Calculated properties

Formula	Space group	Case	Method	Remark	top zone-centre optical mode [cm^-1]	experimental value
rutile HfO2	P4_2/mnm	-	PBEsol	without LO-TO splitting	799	HfO2 (P21/c): highest zone-centre phonon 773 cm⁻¹ (Raman scattering)
TiGe	P63/mmc	-	PBEsol	without LO-TO splitting	332	-
NbP	I4_1md	under biaxial strain of +1% in the (001) plane	PET-OMat-S (machine-learned potential)	without LO-TO splitting	361	unstrained NbP (I41md): highest zone-centre phonon 391 cm⁻¹ (single crystal, Raman at room temperature)
GaBSb2	C2/m	-	LDA	without LO-TO splitting	273	-
Ba2ZrTiO6	Amm2	-	PBE	without LO-TO splitting	682	-
Al2SnO5	Pnma	-	rigid-ion Morse (force field)	without LO-TO splitting	940	-
MnBr2	-	2D sheet	r2SCAN	without LO-TO splitting	226	-
MoCoNiSi6	P3m1	-	SevenNet-0 (machine-learned potential)	without LO-TO splitting	456	-